Calculated properties

cubic Cs4SnO4 (#218) | HSE06 | calculated E_g: 4.37 eV
monoclinic SrMn4Be10As10 (#12) | HSE06 | calculated E_g: 0.78 eV
wurtzite GaN (#186) | HSE06 | calculated E_g: 3.16 eV; vs measured: band gap = 3.4 eV (wurtzite, optical)
BaTe3 (P-421m) | r²SCAN+rVV10 | calculated E_g: 1.08 eV
cubic PtAg3 (#221) | r2SCAN | calculated E_g: 0.00 eV
NaBa2CaHf3TaO12 (P1) | r2SCAN | calculated E_g: 3.61 eV
orthorhombic BaCaSi (#62) | HSE06 | calculated E_g: 0.66 eV
triclinic ordered CaHf0.25Ti0.75SiO5 (#2) | PBE0 | calculated E_g: 5.53 eV